Compound & Space group & Case & Theory & Remark & Result & experimental value \\
\hline
Ag2MnV3O8 & R3m & - & DFT (PBE) & not the ground state & net magnetic moment μ 0.57 Bohr magnetons per atom & - \\
WSSe & - & 2D form, uniaxial strain of +2% in the sheet plane, transverse to the shortest primitive vector & PBE0@PBE & - & IP 5.95 eV & - \\
GaAlB2N4 & Amm2 & - & DFT (PBEsol) & - & lowest optical phonon frequency at Γ (imaginary shown as negative) 196.7 cm^-1; ⟨ε∞⟩ 5.159; long-wavelength refractive index n∞ averaged over polarisation directions 2.271 & - \\
ordered ZnTe0.25Se0.75 & R3m & - & MACE-MPA-0+D3(BJ) (machine-learned potential) & without LO-TO splitting & highest Γ-point phonon frequency 237 cm^-1 & - \\
Sc2InN3 & P-3m1 & - & DFT-LDA & - & lattice constant a 3.186 Å; unit-cell edge length c 15.51 Å; crystallographic density Dx 6.008 g cm⁻³; ⟨dNN⟩ 2.240 Å & - \\
Cr3Fe3Ni2C2 & P-4m2 & uniaxial strain ε = +0.8% along [110] & DFT (PBEsol) & doubtful & average volume per atom 10.4 Å3/atom & - \\
Ca3SiGe5 & R3 & -0.8% isotropic strain within the (0001) plane & DFT (PBE) & - & strain perpendicular to the (0001) plane 0.710 % & - \\
Au3PS4 & Pmn2_1 & - & DFT (PBEsol) & - & effective mass of electrons 0.44 m0 & - \\
TiTa2NbC4 & P2/m & -0.75% isotropic strain within the (001) plane & DFT (PBEsol) & - & average volume per atom 10.6 Å3/atom & - \\
TiSi2O6 & C2 & -0.8% isotropic strain within the (001) plane & PET-MAD-S 1.6 (machine-learned potential) & - & average volume per atom 14.2 Å3/atom & - \\
BaVO2S & Pmm2 & spin-paired calculation & DFT (PBEsol) & - & lattice constant a 3.737 Å; cell length b 4.490 Å; unit-cell edge length c 5.015 Å; crystallographic density Dx 4.979 g cm⁻³; ⟨dNN⟩ 2.119 Å & - \\
MnRu3Pt2Pd2 & Pmmm & - & LAK & not the ground state; doubtful & density of electronic states g(E) within roughly 0.2 eV on either side of the Fermi level 0.903 states/eV per atom; spin polarisation in the vicinity of the Fermi level 41.85 %; maximum local spin moment 3.535 μ_B & - \\
CdZnTe2 & R3m & - & PBE+U & - & average volume per atom 33.0 Å3/atom & - \\
FeSi-type CoSi & - & - & DFT (PBEsol) & without LO-TO splitting & highest Γ-point phonon frequency 441 cm^-1 & highest zone-centre phonon 420 cm⁻¹ (single crystal, infrared reflectivity) \\
InAl2P3 & Pmm2 & -1.2% isotropic strain within the (010) plane & DFT (PBE) & without LO-TO splitting & highest Γ-point phonon frequency 440 cm^-1 & - \\
Ti3NbSi8 & Amm2 & - & r2SCAN meta-GGA & - & formation enthalpy -0.51 eV per atom & - \\